Simulation summary

Crystal & Symmetry & Case & Theory & Remark & Mean atomic volume [A^3/atom] & experimental value \\
\hline
AgCuBr$_{2}$ & P3m1 & - & PBE & - & 27.0 & - \\
Li$_{2}$AgPb & F-43m & - & rev-vdW-DF2 & - & 19.5 & volume 18.61 Å³/atom (diffraction) \\
ZrPdS$_{4}$ & P2/m & - & vdW-DF & - & 22.6 & - \\
ilmenite-type ZnTiO$_{3}$ & - & - & rigid-ion Morse (force field) & - & 10.4 & - \\
B2 YMg & - & - & PBE & - & 27.5 & volume 27.37 Å³/atom (diffraction) \\
NbMoRu2 & P4/mmm & +0.75% biaxial strain in the (100) plane & MS2 & - & 15.2 & - \\
Ti$_{2}$Si$_{3}$C$_{5}$ & P3m1 & +0.5% uniaxial strain along [0001] & LDA & - & 11.1 & - \\
IrAl$_{2}$ & P4/mmm & - & PBE & - & 17.3 & - \\
VNbO$_{4}$ & Cmmm & -1% biaxial strain in the (100) plane & PBE & - & 11.0 & - \\
alpha-WO$_{3}$ & P4/nmm & - & PBE & - & 14.3 & volume 13.83 Å³/atom (diffraction) \\
NaLaHf$_{2}$O$_{6}$ & Fm-3m & - & PBE & - & 13.9 & - \\
MgZnO2 & P3m1 & -3.6% biaxial strain in the (0001) plane & AM05 & - & 11.5 & - \\
wurtzite MgO & - & at 4.5 GPa & PET-OMAD-S (machine-learned potential) & - & 10.8 & MgO (Fm-3m) at ambient pressure: volume 9.44 Å³/atom (diffraction) \\
Pt3PdSi4 & Pm & +1.5% uniaxial strain along [100] & PET-OMAD-S (machine-learned potential) & - & 14.9 & - \\
LiInO2 & I41/amd & at 5 GPa & PBEsol+D3(BJ) & - & 10.3 & - \\
WMoS$_{2}$Se$_{2}$ & P3m1 & -2% biaxial strain in the (0001) plane & GFN1-xTB (tight binding) & - & 17.6 & - \\
CsAu2Cl3 & Cmcm & - & PBEsol & - & 29.0 & - \\
LaCu2 & P6/mmm & - & PW91 & - & 21.0 & volume 20.81 Å³/atom (diffraction) \\
SiGe & C2/c & - & GFN1-xTB (tight binding) & - & 23.1 & - \\
ZrMoN$_{2}$ & P-3m1 & +1% uniaxial strain along [0001] & PET-OMat-S (machine-learned potential) & - & 11.2 & - \\
Cd$_{3}$Zn$_{2}$S$_{4}$Se & R3m & - & PBE & - & 24.4 & - \\
FeCoPt & C2/m & +1% biaxial strain in the (100) plane & MACE-MPA-0 (machine-learned potential) & - & 13.4 & - \\
WSSe & R3m & at 1 GPa & PBE+D3(BJ) & - & 18.2 & - \\
InAlO$_{3}$ & P6$_{3}$/mmc & - & MACE-MPA-0 (machine-learned potential) & - & 11.2 & - \\
PbVO$_{3}$ & P4mm & +2.25% biaxial strain in the (001) plane & PBEsol & - & 13.1 & unstrained PbVO3 (P4mm): volume 13.53 Å³/atom (300 K, diffraction) \\
Mg$_{3}$ZnS$_{3}$Se & Pmm2 & -3% biaxial strain in the (001) plane & WC & - & 22.4 & - \\
HfSi$_{4}$C$_{3}$Ge$_{2}$ & I-4m2 & - & GFN1-xTB (tight binding) & doubtful: it relaxed to a cell whose proportions differ from the given one's by over 8% & 15.8 & - \\
AlB7N8 & P-6m2 & at 1 GPa & PBE+D3(BJ) & - & 9.6 & - \\
CuV$_{2}$O$_{6}$ & P-1 & - & PBEsol & - & 12.5 & - \\
half-Heusler LuPtSb & F-43m & - & PBE & - & 23.4 & - \\
Mn & Fm-3m & - & PET-OMat-S (machine-learned potential) & - & 11.2 & Mn (I-43m): volume 12.21 Å³/atom (298 K, diffraction) \\
Zn$_{3}$S$_{2}$Se & P3m1 & -3% biaxial strain in the (0001) plane & PET-MAD-S 1.6 (machine-learned potential) & - & 19.8 & - \\